| crystal | symmetry | case | experimental value | theory | result |
|---|---|---|---|---|---|
| tetragonal ZrTi2Nb4In | No. 123 | - | - | r²SCAN | cell volume per atom 19 Å3/atom |
| tetragonal HgZnSnTe4 | No. 82 | temperature: 600, bands: hse06, carriers: electrons, doping: 19 | - | phonons at Γ and the response to a field (r2SCAN+rVV10) | static relative permittivity supplied to AMSET 14.2; effective phonon energy for polar optical scattering 13 meV |
| rutile titanium dioxide | - | - | formation enthalpy -944 kJ/mol (rutile, 298 K) | r²SCAN | enthalpy of formation -3.3 eV per atom |
| HfBi6Te2 | P-3m1 | - | - | r2SCAN+D4 | enthalpy of formation -0.3 eV per atom |
| monoclinic KVWO6 | No. 9 | - | - | HSEsol | computed direct gap Eg^dir 4.00 eV; calculated density 4.67 g/cc; decomposition energy (negative if stable) 10 meV/atom |
| trigonal RbRhTe2 | No. 164 | - | - | PBEsol, with HSE06's band energies | electron mobility along the c axis of a tetragonal, trigonal or hexagonal crystal 200 cm² V⁻¹ s⁻¹ |
| orthorhombic Pd7AuGe | No. 44 | - | - | r²SCAN | cell volume per atom 15 Å3/atom |
| α-bismuth niobate | - | - | optical gap 3.08 eV (at an unstated temperature, by diffuse reflectance, on a polycrystal) | G0W0 with spin-orbit coupling | computed band-gap energy 4.5 eV |
| monoclinic Mg3Zr4N7 | No. 12 | - | - | r2SCAN+rVV10 | computed band-gap energy 0.0 eV |
| hexagonal GaSiAsSe | No. 186 | - | - | r2SCAN+rVV10 | K0 35 GPa |
| triclinic NiCo3O7 | No. 2 | - | - | r²SCAN | computed band-gap energy 0.0 eV |
| Ir2Si | Fm-3m | - | - | r²SCAN | enthalpy of formation -0.5 eV per atom |
| cubic Zr3Pd3Sb4 | No. 220 | - | - | r²SCAN | shear modulus G 49 GPa; tensile modulus 129 GPa |
| hexagonal NaHg3 | No. 194 | - | - | r²SCAN | magnetization M 0.0 μB per atom |
| Ga2Al3SeI9 | P1 | - | - | r²SCAN | K0 5 GPa |
| hexagonal Co7Ni | No. 187 | - | - | r²SCAN | largest local moment 1.93 μB; magnetic polarization J 1.80 T; abs(P(EF)) 66 %; energy of the lowest non-ferromagnetic order relative to the ferromagnetic state 141 meV per magnetic atom |
| monoclinic Te5S | No. 5 | temperature: 300, bands: hse06, carriers: holes, doping: 19 | - | phonons at Γ and the response to a field (r2SCAN+rVV10) | static relative permittivity supplied to AMSET 34.7; effective phonon energy for polar optical scattering 14 meV |
| monoclinic K3CuIn4Se8 | No. 4 | - | - | r2SCAN+rVV10 | shear modulus G 15 GPa; tensile modulus 37 GPa |
| rhombohedral Mg3Al3N5 | No. 160 | - | - | r²SCAN | enthalpy of formation -1.2 eV per atom |
| tetragonal iron disilicide (FeSi2) | No. 123 | (110) surface | FeSi2 (Cmce): work function 4.7 eV (film, ultraviolet photoelectron spectroscopy) | r²SCAN | workfunction 5.0 eV |
| rhombohedral TlGe2PTe4 | No. 160 | - | - | HSE | computed direct gap Eg^dir 0.75 eV |
| tetragonal MnFeAl2 | No. 139 | double counting: fixed, bands: r2scan, kelvin: 600 | - | r2SCAN+DMFT at 600 K with a fixed double counting, paramagnetic, with an assumed rate for phonons | DMFT resistivity at 600 K 147 μΩ·cm; S (DMFT, 600 K) -12 uV/K |
| trigonal CdGeTe2 | No. 156 | - | - | DD-RSH-CAM with spin-orbit coupling | computed minimum direct energy gap less the fundamental gap with the dielectric-dependent range-separated hybrid DD-RSH-CAM 0.31 eV |
| orthorhombic MgTi10WO24 | No. 71 | - | - | HSE | calculated density 4.74 g/cc; decomposition energy (negative if stable) 41 meV/atom |